| formula | space group | case | functional | remark | result | experimental value |
|---|---|---|---|---|---|---|
| CoNiSi2 | R3 | (01-12) surface, no spin | r2SCAN meta-GGA | - | surface energy 1.5 J/m2 | - |
| SrCa3Hf4O12 | No. 161 | neutral oxygen vacancy (V_{O}) | r2SCAN meta-GGA | - | change of the net moment by a vacancy 0.00 μB | - |
| ZnSc11N12 | No. 65 | - | DFT (PBEsol) | - | bulk modulus 208 GPa | - |
| OsGe | No. 198 | - | r2SCAN meta-GGA | - | formation energy 0.1 eV/atom | - |
| YWN3(110) surface | No. 15 | - | r2SCAN meta-GGA | perhaps lowered by a distortion | surface energy 1.4 J/m2 | - |
| monoclinic Dy2O3 | C2/m | - | r2SCAN meta-GGA | 4f levels left out | calculated least direct gap 4.73 eV | Dy2O3 (Ia-3): band gap 4.9 eV (optical edge) |
| Ga3GeTe2 | R3m | - | r2SCAN+rVV10 | - | bulk modulus 34 GPa | - |
| MoIn26P26Cl | No. 160 | - | r2SCAN+rVV10 | - | magnetic moment 0.0 μB/atom | - |
| Rb2ZnBe2Te4 | No. 72 | - | r2SCAN+rVV10 | - | volume 30 Å³/atom | - |
| SrCaPd(101) surface | No. 62 | - | r2SCAN meta-GGA | - | work function 2.6 eV | - |
| SiP2O7 | P63/m | - | r2SCAN+rVV10 | - | density 2.93 g/cm³; energy above competing phases 12 meV/atom; cohesive energy 5.73 eV/atom | SiP2O7 (AIII, monoclinic, P21/c): density 3.046 g/cm³ (single crystal, X-ray density, X-ray diffraction) |
| CuGeO3 | No. 51 | - | HSE06 hybrid DFT | - | calculated least direct gap 4.18 eV; density 4.64 g/cm³; energy above competing phases -34 meV/atom | density 5.11 g/cm³; CuGeO3 (dehydrated dioptase type, R-3): band gap 3.47 eV (powder, 300 K, UV-VIS reflectance) |